Calculated properties

Compound  Space group  System  Method  Remark  Result  measured
Cd2ZnS3  Cm, no. 8  -  DFT-HSE06  -  theoretical widest gap near the Fermi level 2.276 eV; theoretical gap between filled and empty levels 2.276 eV  -
Ca2MgCu2  P-3m1  Al substituting for Mg, 1 in 6  DFT (LDA)  doubtful: it includes the strain energy of another functional's geometry  substitution energy -0.90 eV  -
HfPtGe  P-62m  -  r2SCAN-L  doubtful: it includes the strain energy of another functional's geometry  formation energy -0.81 eV per atom  -
SrAgBiSe3  P21/m, no. 11  -  DFT-r2SCAN  -  lattice constant a 8.633 Å; lattice constant b 4.228 Å; lattice constant c 9.307 Å  -
NbCu2  Immm, no. 71  -  DFT-PBEsol  doubtful: it relaxed to a cell whose proportions differ from the given one's by over 8%  volume 13.5 Å³ per atom  -
TlCuS  P4/nmm  -  r2SCAN+rVV10  -  lattice constant a 3.859 Å; lattice constant c 8.248 Å; density 8.113 g/cm³; mean distance to the nearest neighbour 2.616 Å; mean spacing of the layers 8.248 Å  a = 3.922, c = 8.123 Å (X-ray diffraction)
cesium calcium iodide  R-3c, no. 167  point defect Va_I⁰, relative to the pure elements, supercell of 30 atoms  DFT-r2SCAN  -  formation energy 3.89 eV  -
ScCu6O8  Fm-3m, no. 225  point defect Sc_i⁰, supercell size: 30 atoms  DFT (LDA)  -  density of states within about 0.4 eV of the Fermi level 0.425 states/eV per atom  -
ScAl2Si(100)  I-4m2, no. 119  3.9 Å thick film  DFT-r2SCAN  -  mean distance to the nearest neighbour 2.709 Å; distance between the film's outermost nuclei 2.366 Å; shortest distance between two atoms 2.638 Å  -
Ca2Ir4InGe3  C222, no. 21  point defect Pt_Ir (site 1 of 3), 1 out of 12  DFT-PBEsol  -  substitution energy -0.33 eV  -
Ca2SnTe3  P-3m1, no. 164  -  PET-OMat-S (machine-learned potential)  -  shear modulus (Hill average) 23.03 GPa; Young's modulus (Hill average) 57.32 GPa; elastic constant C11 64.63 GPa; elastic constant C12 18.74 GPa; elastic constant C13 26.93 GPa; elastic constant C33 62.09 GPa  -
CaMgP2TeSe5  P1, no. 1  -  MACE-MPA-0+D3(BJ) (machine-learned potential)  -  formation energy -0.71 eV per atom  -